DFT results

Formula	Symmetry	Case	Functional	Remark	V/N [Å³ per atom]	lab value
AlBNP	P3m1, #156	+0.75% (0001) biaxial strain	r2SCAN	-	12	-
Sc2SiO5	Cmc21	-	rigid-ion Morse (force field)	-	11	-
RbB₂NbO₆	R-3, #148	-	r2SCAN+D3(BJ)-ATM	-	13	RbB2NbO6 (Pc): volume 13.71 Å³/atom (diffraction)
Al₅N₃O₃	Pmm2, #25	-	MS0	-	11	-
Ba₂HfSe₄	I4/mmm, #139	+1.5% (001) biaxial strain	mBEEF	-	32	-
Si₃Ge₂Sn	I-4m2, #119	+2.4% [001] uniaxial strain	GFN1-xTB (tight binding)	-	24	-
orthorhombic BaSi2	Pnma	-1% uniaxial strain along [010]	CHGNet 0.3.0 (machine-learned potential)	-	30	unstrained BaSi2 (Pnma): volume 29.03 Å³/atom (diffraction)
CaPtCN	P4/nmm	-	r2SCAN	-	13	-
NbW₃S₈	C2/m, #12	-	r2SCAN+D3(BJ)	-	18	-
PtS₂ (platinum disulfide)	P6₃mc, #186	-	rVV10	-	20	PtS2 (P-3m1): volume 18.26 Å³/atom (diffraction)
Rb₂NaZrOF₅	I4mm, #107	-	LDA	-	15	-
RbNa₂TaSe₄	I-42m, #121	-	optB88-vdW	-	32	-
Cu₃Sn	P6₃/mmc, #194	-1.5% (11-20) biaxial strain	HSE06	-	14	unstrained Cu3Sn (Cmcm): volume 14.29 Å³/atom (293 K, diffraction)
MgZn₅	P-6m2, #187	-	MACE-MPA-0 (machine-learned potential)	-	16	-
LiYS₂	I4₁/amd, #141	-	r2SCAN+D3(BJ)-ATM	-	20	-
WMoS₃Se	P3m1, #156	+3.6% [0001] uniaxial strain	LDA	-	18	-
NaLuS₂ (sodium lutetium sulfide)	R-3m, #166	+1.5% (0001) biaxial strain	OFR2	-	21	unstrained NaLuS2 (R-3m): volume 21.49 Å³/atom (293 K, diffraction)
AgSbO2	C2/c	-	r2SCAN+D4	-	16	-
VNi₅	C2/m, #12	+1% [001] uniaxial strain	HSE06	-	11	-
TiAg₂Al	Fm-3m, #225	-	r2SCAN	-	16	-
Hf₂S (dihafnium sulfide)	P-3m1, #164	-	r2SCAN-L	-	19	-
CsTcF₆	Fm-3m, #225	-	rVV10	-	29	-
Pt₂CuAl	Fm-3m, #225	-	HISS	-	14	-
TiCo₃	R-3m, #166	-	EAM (force field)	-	13	TiCo3 (Pm-3m): volume 11.80 Å³/atom (diffraction)
V₂Se₃	R-3c, #167	-	PBEsol	not the ground state; doubtful	18	-
NbRhNi₄	F-43m, #216	-	HSE06	-	12	-
YGe₃	Cmcm, #63	+0.8% (010) biaxial strain	r2SCAN	-	21	-
NbIrCo₄	F-43m, #216	-	PBEsol	-	12	-
Cs₂Y₂MgCdSe₆	Amm2, #38	-	r2SCAN	-	32	-
MgLa₂Y	P4mm, #99	-1.6% (001) biaxial strain	SOGGA	-	30	-
Hg₃S₂Te	Imm2, #44	-	PET-OMAD-S (machine-learned potential)	-	28	-
otavite (cadmium carbonate)	-	-	r2SCAN	-	12	volume 11.39 Å³/atom (diffraction)